## MgNiZn11 (P-1), neutral vacant Zn site (next to 2 Mg, 1 Ni and 9 Zn), pure-element reservoirs, 26-atom supercell
DFT-PBEsol results
formation enthalpy: 0.48 eV

## Sr5Mg (10-10) (P-62m), 18.2 Å thick
DFT-r2SCAN results
average nearest-neighbor distance: 3.888 Å
extent of the slab's atomic coordinates along the surface normal: 17.04 Å
shortest nearest-neighbor distance: 3.720 Å

## La6Ge2AsTe3 (P-1), neutral vacant La site (next to 2 As, 1 Ge and 3 Te), pure-element reservoirs, 36-atom supercell
r²SCAN+D3(BJ) results
remark: doubtful: it includes the strain energy of another functional's geometry
formation enthalpy: 4.37 eV

## WIrCo2 (001) (Cmcm), 8.3 Å thick
DFT-r2SCAN results
surface energy: 2.74 J/m^2

## RbLaTl2Br6 (R3)
DFT-r2SCAN results
heat of formation: -1.81 eV per atom

## CdHg4SSe4 (010) (Imm2), 8.6 Å thick
DFT-r2SCAN results
surface energy: 0.21 J/m^2

## Nb4GeC2Sb (P-6m2), Si dopant on a Ge site, 1 in every 4 substituted
r²SCAN+rVV10 results
substitution energy E_sub: 0.05 eV

## BaGd2O4 (Fd-3m), neutral Ba self-interstitial, simulation box of 28 atoms
DFT-r2SCAN results
remark: doubtful
total magnetic moment per cell: 56.56 Bohr magnetons
largest local magnetic moment (spin contribution): 6.934 Bohr magnetons

## Pt8PdAl2 (P-1)
r²SCAN+rVV10 results
DOS near EF (about ±0.4 eV): 0.660 states/eV per atom

## Fe2IrCo5 (I4/mmm), neutral Co antisite on the Fe site, pure-element reservoirs, 32-atom supercell
DFT-r2SCAN results
formation enthalpy: 0.39 eV

## Sr2HfPtO6 (C2/m)
DFT-HSE06 results
calculated maximum gap around the Fermi energy: 3.489 eV
calculated E_gap (HOMO-LUMO): 3.489 eV

## LiLuTe2 (R-3m)
PET-OMAD-S (machine-learned potential) results
remark: without LO-TO splitting
highest Γ-point phonon frequency: 210 1/cm

## KMnSbI6 (11-20) (P312), 15.1 Å thick
DFT-HSE06 results
surface energy: 0.08 J/m^2

## Ag2Cu3, (101)-cut slab, around 8 angstroms thick, outermost silver swapped out for iridium
SG4 results
DOS near EF (about ±0.2 eV): 0.588 states/eV per atom

## SrHgO2 (R-3m)
DFT-HSE06 results
atomic volume: 20.6 A^3/atom
experiment: SrHgO2 (P3221): volume 20.14 Å³/atom (diffraction)

## CdHgS2 (P3m1)
PET-OMat-S (machine-learned potential) results
atomic volume: 26.6 A^3/atom

## Ti3CrTe8 (R-3m)
HSE12s results
largest local magnetic moment (spin contribution): 3.430 Bohr magnetons

## AuZn2Ga (110) (P4/mmm), 4.9 Å thick
HSE12 results
DOS near EF (about ±0.2 eV): 0.236 states/eV per atom

## ScZrZn3, (010)-cut slab, with a thickness of about 13 Å, orientation given in the ordered crystal's own axes
PBEsol+SOC results
electron work function: 3.10 eV

## CaTi2In3Ga (Fmm2)
DFT-PBEsol results
bulk modulus B: 79 GPa

## InBi (P-6m2), Ge substituting for In, 1 in 18
SCAN+rVV10 results
remark: doubtful: the cells may differ in a second way, such as a distortion that only some of them made, so their differences needn't come from the stated change
DOS near EF (about ±0.4 eV): 0.485 states/eV per atom

## VCrPt6 (P4/mmm)
SCAN+rVV10 results
magnetization M: 0.58 Bohr magnetons per atom

## Ba2OsInO6 (Fm-3m), neutral O vacancy, 40-atom cell
DFT-PBEsol results
remark: not the ground state
total magnetic moment per cell: 12 Bohr magnetons
largest local magnetic moment (spin contribution): 1.453 Bohr magnetons

## KYTe2 (R-3m), Sb substituting for Te, 1 in 14
DFT (LDA) results
calculated maximum gap around the Fermi energy: 0.992 eV
calculated E_gap (HOMO-LUMO): 0.000 eV

## HfAs (R3m), Ta dopant on a Hf site (site 2 of 2), 1 in every 14 substituted
DFT-PBEsol results
substitution energy E_sub: 1.52 eV

## Y3Rh2Sn, (101)-cut slab, thickness ≈ 10 Å, indices referred to the ordered cell, Co substituted for the outermost Rh
DFT-HSE06 results
electron work function: 3.04 eV

## CaCu2GeS4 (I-42m)
PET-OMat-S+D3(BJ) (machine-learned potential) results
G_VRH: 15.08 GPa
modulus of elasticity (Hill average): 41.73 GPa
c11: 114.3 GPa
c12: 73.53 GPa
c13: 59.56 GPa
c33: 49.85 GPa

## cotunnite-type MnF2
rMS-RPBEl results
remark: not the ground state
largest local magnetic moment (spin contribution): 4.648 Bohr magnetons
experiment: MnF2 (rutile, P42/mnm): ordered moment 5 μB (for Mn)

## CaMg2La (Fm-3m), Sc dopant on a Ca site, 1 in every 8 substituted
DFT-HSE06 results
DOS near EF (about ±0.4 eV): 0.717 states/eV per atom

## Li2HfTeO6 (R3), neutral vacant Hf site, simulation box of 70 atoms
PBEsol+SOC results
total magnetic moment per cell: 3.998 Bohr magnetons
largest local magnetic moment (spin contribution): 0.557 Bohr magnetons
max. abs. orbital moment on a single atom: 0.008 Bohr magnetons

## RuI3 (P6_3/mcm), neutral I antisite on the Ru site, simulation box of 24 atoms
DFT (LDA) results
DOS near EF (about ±0.4 eV): 0.766 states/eV per atom

## Ti3Ag (100) (P4/nmm), 5.7 Å thick
DFT-r2SCAN results
average nearest-neighbor distance: 2.735 Å
extent of the slab's atomic coordinates along the surface normal: 5.443 Å
shortest nearest-neighbor distance: 2.666 Å